First-principles data

Task: estimate the HSE06 result for lutetium stannate (Lu2Sn2O7) (Fd-3m).
Answer: calculated minimum vertical band gap 4.420 eV

Task: estimate the PBEsol result for HfGeO4 (I41/a) (+2.4% biaxial strain in the (001) plane).
Answer: calculated minimum vertical band gap 3.860 eV

Task: estimate the DD-RSH-CAM result for PbHgF6 (R-3).
Answer: calculated minimum vertical band gap 5.740 eV

Task: estimate the HSE06 result for Ga4NP2As (I-42m) (applied [110]–[001] shear of +5.4%).
Answer: calculated minimum vertical band gap 1.337 eV, ΔE vs. the undeformed cell 13.53 meV atom⁻¹ and shear stress component 4.407 GPa

Q: What does vdW-DF2 give for ZnHgCa2S4 (R3m)?
A: The calculated minimum vertical band gap is 0.761 eV.

Task: estimate the r2SCAN+rVV10 result for HgPdTl2Cl6 (C2/m) (applied [001]–[010] shear of +1.5%).
Answer: calculated minimum vertical band gap 1.731 eV

Task: estimate the HISS result for monoclinic zirconium molybdate (C2/c) (under uniaxial strain of -2% in the [100] direction).
Answer: calculated minimum vertical band gap 5.143 eV

Task: estimate the PBEsol result for AgBiOSe (P4/nmm) (-1.5% biaxial strain in the (110) plane).
Answer: calculated minimum vertical band gap 0.568 eV

Task: estimate the HSE06 result for Ag2PbSe2 (P-3m1).
Answer: calculated minimum vertical band gap 1.096 eV

Q: What does HSE06 give for Ti3GeO8 (P-4m2)?
A: The calculated minimum vertical band gap is 3.944 eV.

Q: What does DD-RSH-CAM give for KBSiS4 (I-4)?
A: The calculated minimum vertical band gap is 5.368 eV.

Task: estimate the HSE12s result for Ca4AsSbO (I4mm).
Answer: calculated minimum vertical band gap 2.052 eV

Task: estimate the r2SCAN+D3(BJ)-ATM result for FrRb3I4 (Cmmm).
Answer: calculated minimum vertical band gap 4.341 eV

Q: What does HSE06 give for Ag2TeS3 (Cc)?
A: The calculated minimum vertical band gap is 1.867 eV.

Task: estimate the HISS result for pyrite-type SnO2 (Pa-3).
Answer: calculated minimum vertical band gap 4.238 eV
In experiments on SnO2 (rutile, P42/mnm), the band gap is 3.5 eV.

Task: estimate the MS2 result for CsNa2RhCl6 (R-3) (at 2 GPa).
Answer: calculated minimum vertical band gap 2.809 eV

Task: estimate the PBEsol result for LaNa2CsBr6 (R3).
Answer: calculated minimum vertical band gap 3.877 eV

Q: What does r2SCAN0 give for SnIn2ZnO6 (R3)?
A: The calculated minimum vertical band gap is 4.122 eV.

Q: What does B3PW91 give for Sn3Pb3S4Se2 (P3m1) (under uniaxial strain of -1% in the [0001] direction)?
A: The calculated minimum vertical band gap is 0.775 eV.

Q: What does EV93 give for chlorine monofluoride (ClF) (P21/c)?
A: The calculated minimum vertical band gap is 2.768 eV.

Task: estimate the PBEsol result for Mg3LiTlO4 (Cm).
Answer: calculated minimum vertical band gap 2.713 eV

Task: estimate the r2SCANh result for CaRbCsF4 (I4mm).
Answer: calculated minimum vertical band gap 7.881 eV

Task: estimate the B3PW91 result for 4H-zinc sulfide.
Answer: calculated minimum vertical band gap 3.719 eV
In the lab, it shows a band gap of 3.85 eV (4H).

Q: What does mBJ give for magnesium orthogermanate (Mg2GeO4) (Fddd)?
A: The calculated minimum vertical band gap is 5.596 eV.
Measurements on Mg2GeO4 (spinel, Fd-3m) find an optical gap of 5.1 eV (film, spectroscopic ellipsometry).

Task: estimate the r2SCAN0 result for BiTeF (P3m1) (under uniaxial strain of -0.8% in the [11-20] direction).
Answer: calculated minimum vertical band gap 2.624 eV

Q: What does optB88-vdW give for Sr4Se3Te (I4/mmm) (at the lattice parameters of Ba4Se3Te)?
A: The calculated minimum vertical band gap is 2.100 eV.

Task: estimate the HSE06 result for YSH (P63/mmc).
Answer: calculated minimum vertical band gap 2.860 eV

Q: What does HLE17 give for Ga3InN4 (R3m)?
A: The calculated minimum vertical band gap is 1.006 eV.
As measured, Ga3InN4 (alloy, P63mc) has a band gap of 2.55 eV (film, 105 nm, 295 K, optical transmission).

Q: What does HSE06 give for NiAs-type barium oxide (P63/mmc)?
A: The calculated minimum vertical band gap is 3.870 eV.
Experimentally, BaO (NaCl type, Fm-3m) has a smallest direct gap of 3.98 eV (single crystal, 2 K, direct gap at X point).

Q: What does PBEsol give for IrAgK2Cl6 (P-3m1) (under uniaxial strain of -0.5% in the [1-100] direction)?
A: The calculated minimum vertical band gap is 1.852 eV.

Q: What does HSE06 give for Zn2GeSiSbP3 (P1)?
A: The calculated minimum vertical band gap is 1.558 eV.

Q: What does r2SCANh give for CaSb2SnO6 (R3) (applied [1-100]–[0001] shear of +1.5%)?
A: The calculated minimum vertical band gap is 4.302 eV.